First-principles data

Within DFT (LDA), SnMnO3 (R-3) (on the lattice of CoMnO3) is found to have a calculated VBM–CBM gap of 0.00 eV.
Within Stillinger-Weber (force field), rhombohedral Cd₅Zn₃SSe₇ (R3m, #160) (biaxial ε∥ = -2.4%, (0001) plane) is found to have an average volume per atom of 24.5 Å³ per atom.
Within DFT-PBEsol, trigonal In₃GaAl₂As₆ (P3m1, #156) (keeping the In₃GaAl₂P₆ lattice) is found to have an effective mass of electrons of 0.08 m_e.
Ti5C2N3 (R-3m) was studied in DFT-PBE, where its average volume per atom equals 9.8 Å³ per atom.
Within DFT-HSE06, CrPtTe4 (P2/m) is found to have a magnetization M of 0.47 Bohr magnetons per atom.
Within DFT-PBE, rhombohedral NiAgAl₂ (R3m, #160) is found to have an average volume per atom of 15.1 Å³ per atom.
An ultrathin sheet of Bi₂Se₂Te (ε_biax = +2% in plane) was studied in HSE06@PBE, where its E_vac − E_VBM equals 6.37 eV.
Within DFT-PBEsol, tetragonal TlGaBi₂ (P4/mmm, #123) (keeping the TlInBi₂ lattice) is found to have a ⟨dNN⟩ of 3.236 Å and a ⟨dNN⟩ (Ga site, 10-fold coordination) of 3.313 Å.
Within rVV10, orthorhombic AlGa₂N₃ (Fmm2, #42) (remark: doubtful: it relaxed to a cell whose proportions differ from the given one's by over 8%) is found to have an average volume per atom of 13.9 Å³ per atom.
Within DFT-PBEsol, monoclinic AlGa₃O₆ (Cm, #8) (biaxial ε∥ = +1.5%, (001) plane) is found to have an energy relative to the unstrained structure of 4.506 meV per atom and a ⟨σ∥⟩ (tension positive) of 5.010 GPa.
Within DFT (LDA), trigonal Co₂NiSi₆ (P3̄m1, #164) is found to have an E_form of -0.60 eV/atom.
trigonal CoAg₃Cu₂Sn₆ (P3̄m1, #164) was studied in MACE-MPA-0 (machine-learned potential), where its stiffness matrix element C44 equals 27.30 GPa.
Si2GeSn (R3m) was studied in PET-OMat-S (machine-learned potential), where its average volume per atom equals 24.7 Å³ per atom.
tetragonal Hf₂SiN₄ (I4̄2d, #122) was studied in DFT-PBE, where its average volume per atom equals 12.4 Å³ per atom.
trigonal AgAuB₂C₂ (P3̄m1, #164) was studied in DFT-PBEsol (remark: doubtful: it includes the strain energy of another functional's geometry), where its E_form equals 0.39 eV/atom.
rhombohedral Ga₂CS (R3m, #160) (uniaxially strained by -1% along [0001]) was studied in DFT-PBEsol, where its mean lateral strain ε_lat equals 0.148 %.
hexagonal RuSi (ruthenium monosilicide) (P6₃/mmc, #194) (initially NiAs-type) was studied in DFT (LDA), where its E_form equals -0.40 eV/atom. Experiment gives RuSi (phase not stated) a formation enthalpy of -84.098 kJ/mol.
Within DFT (LDA), trigonal LiBS₂ (lithium metathioborate) (P3m1, #156) is found to have an average volume per atom of 14.3 Å³ per atom.
Within SevenNet-0 (machine-learned potential), IrNi3GeSi3 (Pm) is found to have a polycrystalline shear modulus in the Voigt-Reuss-Hill approximation of 36.21 GPa, a Young's modulus (Voigt–Reuss–Hill average) of 101.2 GPa, a VRH Poisson's ratio of 0.398, an aggregate compressional wave velocity VP of 5.081 km/s, a polycrystalline transverse sound velocity of 2.090 km/s and an elastic-constant Debye temperature TD of 298.3 K.
tetragonal In₂AsP (P4̄m2, #115) (biaxial ε∥ = -2.4%, (001) plane) was studied in DFT-PBE, where its calculated Eg^dir equals 0.169 eV.
PtPdSn2 (P-3m1) was studied in PET-OMat-S (machine-learned potential), where its average volume per atom equals 20.8 Å³ per atom.
Within DFT-PBE, fcc nickel is found to have a D(E) averaged from about 0.2 eV below to about 0.2 eV above EF of 1.692 states/eV per atom, a mean Fermi velocity ⟨vF⟩ of 2.830 10⁵ m/s, a spin polarization around the Fermi energy of -79.36 % and a maximum site-projected spin moment of 0.633 μB. As measured, it has an ordered moment of 0.62 μB (for Ni, neutron scattering).
Within DFT-PBEsol, tetragonal In₂GaP₃ (I4̄m2, #119) (-3% (001) biaxial strain, out-of-plane dimension fixed) is found to have a calculated VBM–CBM gap of 1.05 eV.
Within MACE-MPA-0+D3(BJ) (machine-learned potential), monoclinic In₂AlGaS₆ (Cm, #8) is found to have a lowest optical-branch frequency at the BZ center (negative for an imaginary mode) of 41.43 1/cm.